Simulation summary

Task: estimate the PET-OMat-S (machine-learned potential) result for neutral antisite zinc on the vanadium sublattice in VZn2Ga in P4/mmm (32-site supercell, all Δμ = 0 relative to the elemental phases).
Answer: defect formation energy 1.41 eV

Task: estimate the PET-OMat-S (machine-learned potential) result for Ga4AlIn5P4Sb6 in Cm.
Answer: longitudinal speed of sound in a polycrystal 4.130 km/s, transverse speed of sound in a polycrystal 2.346 km/s and elastic Debye temperature 252.3 K

Q: What does AM05 give for the (010) surface of ZrInSb2 in Amm2 (4.0 Å film)?
A: The work function is 4.45 eV.

Q: What does PBEsol give for the (100) surface of Au5Ag4 in I4/mmm (4.3 Å film)?
A: The theoretical band gap is 0.00 eV.

Q: What does PBEsol give for Ti3Nb3GeSi2 in P-62m?
A: The elastic constant C33 is 250.1 GPa, the elastic constant C44 is 106.4 GPa, the Poisson's ratio (Hill average) is 0.286, the longitudinal speed of sound in a polycrystal is 6.766 km/s, the transverse speed of sound in a polycrystal is 3.706 km/s and the elastic Debye temperature is 491.0 K.

Q: What does MGGAC give for CuHgInTe3(010) surface in Cm (11.1 Å thick film)?
A: The ionization potential is 5.14 eV.

Task: estimate the DD-RSH-CAM result for Ag4Cu4Ti2SeS7 in C2 (close dopant pair).
Answer: theoretical widest gap near the Fermi level 2.936 eV and theoretical gap between filled and empty levels 2.936 eV

Task: estimate the HISS result for MgTl2SiTe4(100) surface in I-42m (4.2 Å thick film).
Answer: ionization potential 5.93 eV

Task: estimate the SCAN result for the (010) surface of Ba2SeTe in Pmmn (16.9 Å film) (remark: doubtful: it includes the strain energy of another functional's geometry).
Answer: surface energy 0.30 J/m²

Q: What does PBEsol+U give for Pu2O2ICl in P4mm?
A: The largest spin moment on one atom is 5.144 μB.

Q: What does LDA give for D019 Fe3Ge?
A: The density of states within about 0.4 eV of the Fermi level is 0.956 states/eV per atom, the spin polarisation near the Fermi level is -26.68 % and the largest spin moment on one atom is 2.056 μB.
In experiments on it, the ordered moment is 2 μB (hexagonal kagome, Mn3Sn type, for Fe).

Task: estimate the HSE06 result for In substituting for Ge in Mg3Ge2 in P43212 (1 in 16) (remark: doubtful: it includes the strain energy of another functional's geometry).
Answer: substitution energy 0.23 eV

Task: estimate the HSE06 result for the (100) surface of Nb2Fe in I4/mmm (4.7 Å film).
Answer: net moment 0.73 μB per atom

Task: estimate the HSE06 result for a substitutional phosphorus impurity at the lead site in rock-salt PbSe (on 1 of 16 sublattice sites).
Answer: substitution energy 2.60 eV

Task: estimate the PET-OMat-S (machine-learned potential) result for Pd5Te2 in C2/m.
Answer: volume 17.9 Å³ per atom

Task: estimate the r²SCAN+rVV10 result for PbO(001) surface in P212121 (13.0 Å thick film).
Answer: theoretical smallest direct gap 1.974 eV
As measured, bulk PbO (P4/nmm) has a smallest direct gap of 2.84 eV (300 K, optical absorption).

Q: What does r2SCAN give for MgCdSeTe(11-20) surface in R3m (8.8 Å thick film)?
A: The surface energy is 0.33 J/m².

Task: estimate the HSE06 result for neutral antisite zinc on the titanium sublattice in Ti3Ir2Zn3 in P-62m (calculated in a cell of 24 atoms).
Answer: density of states within about 0.4 eV of the Fermi level 0.453 states/eV per atom

Task: estimate the r2SCAN result for AgSO4(100) surface in I-4 (11.7 Å thick film).
Answer: theoretical band gap 0.00 eV

Task: estimate the PBEsol result for neutral antisite gallium on the selenium sublattice (site 3 of 4) in a sheet of In7GaSe8 (calculated in a cell of 32 atoms) (remark: doubtful).
Answer: work function 5.11 eV

Q: What does PBEsol+D3(BJ) give for NaAlI4 in I-4?
A: The theoretical smallest direct gap is 3.896 eV.

Q: What does HSEsol give for In3GaAl2N6(100) surface in C2 (5.0 Å thick film)?
A: The theoretical smallest direct gap is 1.739 eV.

Q: What does r2SCAN give for a neutral vacancy on the zinc sublattice (site 2 of 5) in Cd2Zn5S6Se in R3m (calculated in a cell of 42 atoms) (remark: doubtful: the moment doesn't fit the electron count, so bands are partly filled on this k-mesh)?
A: The theoretical widest gap near the Fermi level is 1.387 eV and the theoretical gap between filled and empty levels is 0.000 eV.

Q: What does SCAN+rVV10 give for a substitutional manganese impurity at the molybdenum site in β-MoSi2 in P6222 (on 1 of 9 sublattice sites)?
A: The theoretical gap between filled and empty levels is 0.000 eV.

Task: estimate the LDA result for ZrCu5Al7 in C2.
Answer: density of states within about 0.4 eV of the Fermi level 0.258 states/eV per atom

Q: What does HSE06 give for a substitutional indium impurity at the zinc site (5-fold site) in Ca2Pt4Zn3Sn in P-4m2 (on 1 of 12 sublattice sites)?
A: The density of states within about 0.4 eV of the Fermi level is 0.290 states/eV per atom.

Task: estimate the r2SCAN result for Ca2Pd6Sb in C2/m.
Answer: lattice constant a 9.892 Å, lattice constant b 5.683 Å, lattice constant c 6.301 Å, density 8.135 g/cm³, mean distance to the nearest neighbour 2.680 Å and β of the conventional cell 104.4 °

Q: What does PBEsol give for a neutral Ga-on-Pt antisite in PtNi2Ga in I-4m2 (32-atom cell)?
A: The density of states within about 0.4 eV of the Fermi level is 0.989 states/eV per atom.

Q: What does HSEsol give for Ca6ZnAl(100) surface in I4/mmm (10.5 Å thick film)?
A: The theoretical band gap is 0.00 eV.

Q: What does HISS give for Sc3RuAl3Sn2(10-10) surface in P-62m (12.0 Å thick film) (remark: doubtful: it includes the strain energy of another functional's geometry)?
A: The surface energy is 1.22 J/m².

Task: estimate the LDA result for Ge2SbS3 in P21/m.
Answer: density of states within about 0.4 eV of the Fermi level 0.200 states/eV per atom

Task: estimate the WC result for NiAgAl2 in Fm-3m.
Answer: density of states within about 0.4 eV of the Fermi level 0.264 states/eV per atom